Computed values

At the r²SCAN level, NbCd₃ intermetallic [Pm3̄m] (remark: without LO-TO splitting) shows a highest optical phonon frequency at Γ of 187 cm^-1.

According to PBEsol, CuAu₂ intermetallic [C2/m] (cell parameters taken from PdAu₂) (remark: without LO-TO splitting) has a highest optical phonon frequency at Γ of 152 cm^-1.

According to r²SCAN, Rb₂GeF₄Br₂ [I4/mmm] (under biaxial strain of +2.25% in the (100) plane, other dimensions fixed) (remark: without LO-TO splitting) has a highest optical phonon frequency at Γ of 578 cm^-1.

Experiment gives unstrained Si (Fd-3m) a highest zone-centre phonon of 521 cm⁻¹ (at room temperature, by Raman spectroscopy). At the SevenNet-0 (machine-learned potential) level, open-framework Si (Si24) [Cmcm] (-0.5% biaxial strain in the (010) plane) (remark: without LO-TO splitting) shows a highest optical phonon frequency at Γ of 433 cm^-1.

According to PET-OMAD-S (machine-learned potential), Ta₂CrIr intermetallic [P4/mmm] ((001) in-plane biaxial strain of -1.2%) (remark: without LO-TO splitting) has a highest optical phonon frequency at Γ of 272 cm^-1.

At the r²SCAN level, yttrium iron gallium carbide (YFe₂Ga₂C) [P4/mmm] ((001) in-plane biaxial strain of +1.5%) (remark: without LO-TO splitting) shows a highest optical phonon frequency at Γ of 473 cm^-1.

At the PBEsol level, Cu₃Sc₃SiSe₈ [P4̄] (under biaxial strain of -3.6% in the (001) plane, other dimensions fixed) (remark: without LO-TO splitting) shows a highest optical phonon frequency at Γ of 421 cm^-1.

At the PET-OMat-S (machine-learned potential) level, ordered Sc₀.₂₅Ga₀.₂₅Al₀.₅N [Cmmm] (remark: without LO-TO splitting) shows a highest optical phonon frequency at Γ of 725 cm^-1.

At the PBEsol level, RuTaO4 [I41md] (remark: doubtful; without LO-TO splitting) shows a highest optical phonon frequency at Γ of 808 cm^-1.

At the r2SCAN+D3(BJ) level, AtCl₃ [Cmc2₁] ([100], [001] shear strain component = +1.8%) (remark: without LO-TO splitting) shows a highest optical phonon frequency at Γ of 320 cm^-1.

At the PBEsol level, stannite CuMn₂InSe₄ (remark: without LO-TO splitting) shows a highest optical phonon frequency at Γ of 235 cm^-1.

At the r2SCAN+D3(BJ) level, Cs₂SeI₄ [I4/mmm] ((001) in-plane biaxial strain of +2.4%) (remark: without LO-TO splitting) shows a highest optical phonon frequency at Γ of 136 cm^-1.

At the r²SCAN level, hafnium magnesium nitride (Hf₂MgN) [Cmcm] (cell parameters taken from Hf₂ZnN) (remark: without LO-TO splitting) shows a highest optical phonon frequency at Γ of 593 cm^-1.

Experiment gives SiC (R3m) a highest zone-centre phonon of 965 cm⁻¹ (15R, Raman). At the MACE-MPA-0 (machine-learned potential) level, 15R-SiC [R3m] (remark: without LO-TO splitting) shows a highest optical phonon frequency at Γ of 863 cm^-1.

At the MACE-MPA-0 (machine-learned potential) level, Sc₂TaZn₆ intermetallic [P6/mmm] (remark: without LO-TO splitting) shows a highest optical phonon frequency at Γ of 235 cm^-1.

Experiment gives unstrained CdO (rocksalt, Fm-3m) a highest zone-centre phonon of 262 cm⁻¹ (infrared measurements). According to PBEsol, B1 CdO (under biaxial strain of -2.25% in the (110) plane, other dimensions fixed) (remark: without LO-TO splitting) has a highest optical phonon frequency at Γ of 313 cm^-1.

According to r²SCAN, Fe5NiGa2 [I4/mmm] (-3% biaxial strain in the (100) plane) (remark: without LO-TO splitting) has a highest optical phonon frequency at Γ of 346 cm^-1.

According to HSE06, ordered PbMgSe₀.₅S₀.₅Te [Pm] (remark: without LO-TO splitting) has a highest optical phonon frequency at Γ of 254 cm^-1.

In experiments on unstrained Sb (R-3m), the highest zone-centre phonon is 155.8 cm⁻¹ (single crystal, 7 K, femtosecond pump-probe reflectivity). According to PET-OMAD-S (machine-learned potential), rhombohedral Sb [R-3m] (+3.38% shear strain between [1-100] and [0001]) (remark: without LO-TO splitting) has a highest optical phonon frequency at Γ of 134 cm^-1.

According to PET-OMat-S (machine-learned potential), vanadium cobalt carbide (V₂CoC) [R3m] (remark: without LO-TO splitting) has a highest optical phonon frequency at Γ of 727 cm^-1.

According to MACE-MPA-0 (machine-learned potential), hafnium gallium tin nitride (Hf₄GaSnN₂) [P6̄m2] (remark: without LO-TO splitting) has a highest optical phonon frequency at Γ of 332 cm^-1.

At the r²SCAN level, ordered Al₀.₅In₀.₅GaS₂Se [P1] (+2.4% [010] uniaxial strain, lateral dimensions fixed) (remark: without LO-TO splitting) shows a highest optical phonon frequency at Γ of 427 cm^-1.

At the HSE06 level, TaPt₂ intermetallic [Cmcm] (remark: without LO-TO splitting) shows a highest optical phonon frequency at Γ of 185 cm^-1.

At the HSE06+D3 level, CaN2Cl2 [C2/m] (+1.6% biaxial strain in the (001) plane) (remark: without LO-TO splitting) shows a highest optical phonon frequency at Γ of 2552 cm^-1.

According to PET-OMAD-S (machine-learned potential), ordered Cd₀.₂₅Zn₀.₇₅S₀.₅Se₀.₅ [P3m1] (remark: without LO-TO splitting) has a highest optical phonon frequency at Γ of 329 cm^-1.

At the PBEsol level, ordered GaP₀.₈Sb₀.₂ [R3m] (remark: without LO-TO splitting) shows a highest optical phonon frequency at Γ of 368 cm^-1.

At the r²SCAN level, manganese phosphide (Mn₂P) [I4/mcm] (remark: without LO-TO splitting) shows a highest optical phonon frequency at Γ of 501 cm^-1.

According to PBE0, Na₂BiOF₅ [I4mm] (remark: without LO-TO splitting) has a highest optical phonon frequency at Γ of 696 cm^-1.

At the r²SCAN level, Y2CN2O2 [P-3m1] (remark: without LO-TO splitting) shows a highest optical phonon frequency at Γ of 2136 cm^-1.

According to HSE06+D3(BJ), tantalum oxide (Ta₂O₅) [Pmmn] (cell parameters taken from V₂O₅) (remark: without LO-TO splitting) has a highest optical phonon frequency at Γ of 1111 cm^-1.

At the HSE06 level, LaScNi2Al2 [P-3m1] (remark: without LO-TO splitting) shows a highest optical phonon frequency at Γ of 326 cm^-1.

At the vdW-DF2 level, CuF3 [R-3c] (+2.4% biaxial strain in the (10-10) plane) (remark: without LO-TO splitting) shows a highest optical phonon frequency at Γ of 504 cm^-1.